1. Mg2ZrO3 (magnesium zirconium oxide) in I-4m2, no. 119: r²SCAN net magnetization 0.00 μB/atom
2. VPdGe2 in P21/m: r²SCAN crystal density 7.92 g/cc, energy above the convex hull of competing phases 128 meV atom⁻¹, E_coh 4.38 eV atom⁻¹, Fermi-level density of states 0.27 per eV per atom
3. Ga3MoO6 in R-3: r²SCAN+U ΔE_f -2.09 eV atom⁻¹
4. BaSe2S in Cmm2, no. 35, (130) surface plane: r²SCAN+rVV10 surface formation energy 0.56 J/m2
5. Bi2WO6 (bismuth tungsten oxide) in Aea2, no. 41: HSE06 volume 14.1 Å3/atom [measured: Bi2WO6 (Pca21): volume 13.53 Å³/atom (296 K, diffraction)]
6. VPdGe (vanadium palladium germanide) in I-4m2, no. 119: r²SCAN crystal density 7.47 g/cc, energy above the convex hull of competing phases 277 meV atom⁻¹, E_coh 4.41 eV atom⁻¹, Fermi-level density of states 0.55 per eV per atom
7. Ge2TeO6 in P-31m, (10-11) surface: r²SCAN VBM depth below vacuum 6.32 eV
8. CNF5 in P1: r²SCAN+D4 ΔE_f -1.18 eV atom⁻¹
9. MnPdF6 in R-3: r²SCAN+U net moment per magnetic atom from an unconstrained noncollinear calculation 0.00 μB
10. Sc2Zr4O8Se2S in P3m1: r²SCAN+rVV10 calculated electronic band gap 1.18 eV
11. HgNb2O6 (mercury niobium oxide) in Pbcn, no. 60: r²SCAN+rVV10 bulk elastic modulus 138 GPa
12. MgTi3V9O16 (magnesium titanium vanadium oxide) in R-3m, no. 166, (10-14) surface plane: r²SCAN+U surface formation energy 1.34 J/m2
13. CoSnWO6 (cobalt tin tungsten oxide) in P-31c, no. 163: r²SCAN+U+rVV10 calculated electronic band gap 2.34 eV
14. Y3AlN4 in Cmc21: r²SCAN volume 13.9 Å3/atom
15. Co8Ge (cobalt germanide) in I4/mmm, no. 139: PBEsol crystal density 9.46 g/cc, energy above the convex hull of competing phases 22 meV atom⁻¹, Fermi-level density of states 0.99 per eV per atom
16. FeCo2Pd2Pt intermetallic in Cmmm, no. 65: r²SCAN highest magnetic moment on any atom 3.35 μB, magnetization 1.20 T, Fermi-level spin polarization magnitude 54 %, ferromagnetic stabilization energy relative to the lowest competing magnetic order 54 meV per magnetic atom